Computed values

Task: estimate the HSE result for rock-salt FNa.
Answer: formation energy -2.82 eV atom⁻¹
Measurements on it find a formation enthalpy of -2.962 eV/atom (298 K).

Q: What does BLYP give for Al$_5$Er$_3$O$_{12}$ garnet?
A: The formation energy is -3.47 eV atom⁻¹.

Q: What does B3LYP give for gamma-BrCu?
A: The theoretical band gap E$_g$ is 2.35 eV.
In the lab, BrCu (F-43m) shows a band gap of 3.0 eV.

Task: estimate the vdW-DF3-opt2 result for orthorhombic perovskite NaO$_3$Os (remark: in its own antiferromagnetic order).
Answer: total magnetic moment per atom 0.00 μ_B/atom

Q: What does r2SCAN+rVV10 give for Cs$_2$Sb (Pnma, orthorhombic)?
A: The E$_{coh}$ is 2.07 eV atom⁻¹.

Q: What does r²SCAN give for rock-salt RbH (Fm-3m)?
A: The formation energy is -0.26 eV atom⁻¹.
Measurements on it find a formation enthalpy of -12 kcal/mol, or -0.26 eV/atom (rock-salt, 298 K).

Q: What does HSEsol give for perite BiClO$_2$Pb?
A: The theoretical band gap E$_g$ is 2.98 eV.
As measured, it has an optical gap of 2.45 eV (at an unstated temperature, by diffuse reflectance, on a powder).

Task: estimate the r2SCAN+D3 result for wolframite-type MgMoO$_4$.
Answer: unit-cell parameter a 4.674 Å, unit-cell parameter b 5.676 Å, cell length c 4.872 Å and crystallographic angle β 89.92 °